Simulation summary

Compound & Space group & System & Method & Remark & Result & experimental value \\
\hline
Rb$_{3}$CuSe$_{2}$ & R-3c & - & r2SCAN+rVV10 & - & shear modulus 6 GPa; E-modulus 16 GPa & - \\
potassium stannate (K$_{2}$SnO$_{3}$) & Pnma & - & strained cells' levels (r2SCAN, without spin-orbit coupling) & - & conduction-band deformation potential 2.0 eV & - \\
CaZrTeO$_{6}$ & P312 & - & DD-RSH-CAM with spin-orbit coupling & - & calculated band gap E$_{g}$ 6.32 eV & - \\
Mn7Pt9 & I4/mmm & - & r2SCAN meta-GGA & - & bulk modulus B 189 GPa & - \\
Co3Be2B & Cmmm & - & a learned potential, quasi-harmonic to first order, on a structure that the potential relaxed and DFT didn't & - & coefficient of linear thermal expansion parallel to c at 300 K (machine learning force field) 9.0 10⁻⁶/K & - \\
dicalcium uranate (Ca$_{2}$UO$_{5}$) & P2$_{1}$/c & - & HSEsol & - & calculated band gap E$_{g}$ 4.15 eV & - \\
AcSb & Fm-3m & - & r2SCAN+rVV10 & - & D$_{calc}$ 7.46 g/cm3; energy above the convex hull of competing phases -331 meV per atom; E$_{coh}$ per atom 4.82 eV per atom; DOS(E$_{F}$) 0.02 per eV per atom & - \\
SmSF & P4/nmm & - & HSE06 hybrid DFT & 4f levels left out & calculated E$_{g}$^dir 2.13 eV & band gap 2.53 eV (optical absorption edge) \\
CaNiZn(20-21) slab & P-62m & spin-paired calculation & r2SCAN meta-GGA & - & γ$_{surf}$ 0.93 J m-2 & - \\
paramelaconite (Cu$_{4}$O$_{3}$) & - & - & r2SCAN+U & - & magnetic moment per atom 0.00 μ_B/atom & - \\
calcium zirconium oxide (CaZrO$_{3}$) & R3c & - & r2SCAN meta-GGA & - & hydrostatic piezoelectric coefficient d$_{h}$ 6.3 pC/N; minimum principal piezoelectric strain coefficient for a field along the polar axis -2.8 pC/N; largest shear component of the piezoelectric tensor d$_{ij}$ 16.7 pC/N; largest squared coupling factor of the thickness-shear mode 9.5 % & - \\
ordered Hg$_{0.5}$Cd$_{0.5}$Te & R3m & temperature: 300, mass of: Hg, mass: 112.4 & Boltzmann equation in r2SCAN+rVV10, with Hg's mass set to 112.4 & - & relative coherence contribution to the lattice thermal conductivity at 300 K (BTE, r2SCAN, one element's mass changed) 7.00 %; r2SCAN BTE 4ph share of heat-carrying phonon scattering at T = 300 K with mass substitution on one element 46.0 %; phonon MFP at 50% κ$_{L}$ accumulation at 300 K from the r2SCAN BTE with the atomic mass of one element modified 21.9 nm; r2SCAN phonon thermal conductivity in the a direction at 300 K from Boltzmann transport theory with one element's mass artificially altered 1.36 W m⁻¹ K⁻¹; r2SCAN lattice thermal conductivity κ$_{lat}$ in the b direction at 300 K from the Boltzmann transport equation with one element's mass altered 1.36 W m⁻¹ K⁻¹; κ$_{L}$ along c at 300 K (r2SCAN BTE, mass of one atomic species changed) 1.39 W m⁻¹ K⁻¹ & - \\
Y$_{4}$In$_{2}$O & I4/mmm & - & r2SCAN meta-GGA & - & shear modulus 44 GPa; E-modulus 110 GPa & - \\
Er4GaTe3 & Cmmm & - & r2SCAN+rVV10 & - & enthalpy of formation -1.34 eV per atom & - \\
YScZn & P4/nmm & - & r2SCAN+rVV10, for the best-conducting or the mean polarisation & above a zero of ε1 at 0.51 eV that is too damped to count & energy of the lowest-lying plasmon mode for the most conducting or the mean polarization 12.84 eV & - \\
Y$_{2}$HgO$_{4}$ & C2/m & - & r2SCANh & - & calculated E$_{g}$^dir 3.68 eV; calculated band gap including spin-orbit coupling 3.59 eV; D$_{calc}$ 7.11 g/cm3; energy above the convex hull of competing phases -16 meV per atom & - \\